DFT results

Q: What does HISS+SOC give for ZnInGaGeN4 in Pm (on the lattice of ZnInGaSnN4)?
A: The calculated smallest direct gap is 1.815 eV.

Task: estimate the r²SCANh+SOC result for ordered Rb0.5Cs0.5ZnP in P-3m1, No. 164.
Answer: calculated smallest direct gap 1.562 eV

Task: estimate the r²SCAN+D3(BJ) result for ordered WS0.75Se1.25 in P3m1, No. 156.
Answer: calculated smallest direct gap 0.770 eV

Task: estimate the HSE06 result for NaSrScF6 in P312 (remark: doubtful: two programs disagree under PBEsol).
Answer: calculated smallest direct gap 9.331 eV

Q: What does LDA give for the copper zinc gallium telluride CuZn2GaTe4 in I-42m, No. 121?
A: The calculated smallest direct gap is 0.479 eV.

In experiments on In0.5Ga0.5As (alloy, F-43m), the band gap is 0.72 eV (polycrystal, 300 K, direct, n = 5e16 to 2.5e18 cm-3, photoconductivity).
Task: estimate the r2SCAN result for ordered In0.5Ga0.5As in P3m1, No. 156 (remark: doubtful: the gap is so narrow that the bands may be crossed or inverted).
Answer: calculated smallest direct gap 0.047 eV

Task: estimate the LC-ωPBE result for Zn3Se2Te in Imm2, No. 44.
Answer: calculated smallest direct gap 6.692 eV

Task: estimate the LDA result for MgScNO in P4/mmm, No. 123 (at p = 10 GPa).
Answer: calculated smallest direct gap 0.606 eV

Q: What does PBEsol give for La6MoS12 in R-3?
A: The calculated smallest direct gap is 0.508 eV.

Q: What does PBEsol+D3(BJ) give for the indium aluminum phosphide In4Al3P7 in R3m, No. 160?
A: The calculated smallest direct gap is 1.497 eV.

Task: estimate the HISS result for Cu2InBTe2Se2 in P1, No. 1.
Answer: calculated smallest direct gap 2.071 eV

Q: What does HSE06 give for HfSiO4 in I4_1/amd, No. 141 (uniaxial strain ∥ [110]: -1%)?
A: The calculated smallest direct gap is 7.653 eV.

Task: estimate the PBEsol result for CsNa2Sb in Fm-3m.
Answer: calculated smallest direct gap 0.795 eV

Q: What does rSCAN give for the tin mercury sulfide SnHgS2 in P3m1, No. 156?
A: The calculated smallest direct gap is 0.939 eV.

Q: What does HSE06 give for SrCu2SiSSe3 in P1, No. 1?
A: The calculated smallest direct gap is 2.203 eV.

In the lab, Cd0.5Zn0.5S0.5Se0.5 (wurtzite, P63mc) shows a band gap of 2.45 eV (film, 300 K, optical transmission).
Q: What does SCAN0 give for ordered Cd0.5Zn0.5S0.5Se0.5 in P3m1, No. 156 (-2.4% (0001) biaxial strain)?
A: The calculated smallest direct gap is 3.070 eV.

Q: What does HISS+SOC give for the scandium bismuth oxide ScBiO3 in Cc, No. 9?
A: The calculated smallest direct gap is 4.140 eV.

Task: estimate the evGW0@r²SCAN result for ordered Ga0.2Al0.8N in Immm, No. 71.
Answer: calculated smallest direct gap 5.269 eV

When BN (hexagonal (h-BN), P63/mmc) is measured, the smallest direct gap is 6.45 eV (film, doped, 300 K, photocurrent excitation spectroscopy).
Q: What does HSE12 give for BN in P-6m2 (at 4.5 GPa)?
A: The calculated smallest direct gap is 6.156 eV.

Task: estimate the B3LYP result for Ca2NI in P6_3/mmc, No. 194 (under biaxial strain of +3% in the (10-10) plane, other dimensions fixed).
Answer: calculated smallest direct gap 3.653 eV

Task: estimate the TPSSh result for Sr2SeTe in R-3m.
Answer: calculated smallest direct gap 3.079 eV

Q: What does PBEsol give for Al2B3N5 in Imm2, No. 44 (under biaxial strain of +2% in the (001) plane, other dimensions fixed)?
A: The calculated smallest direct gap is 3.009 eV.

Q: What does HSE06 give for InAlBP3 in Cm, No. 8 (in the unit cell of InAlBAs3)?
A: The calculated smallest direct gap is 1.600 eV.

Q: What does HISS+SOC give for B6P2AsSb3 in P3m1?
A: The calculated smallest direct gap is 1.805 eV and the hole mass (harmonic mean over directions) is 0.283 m_e.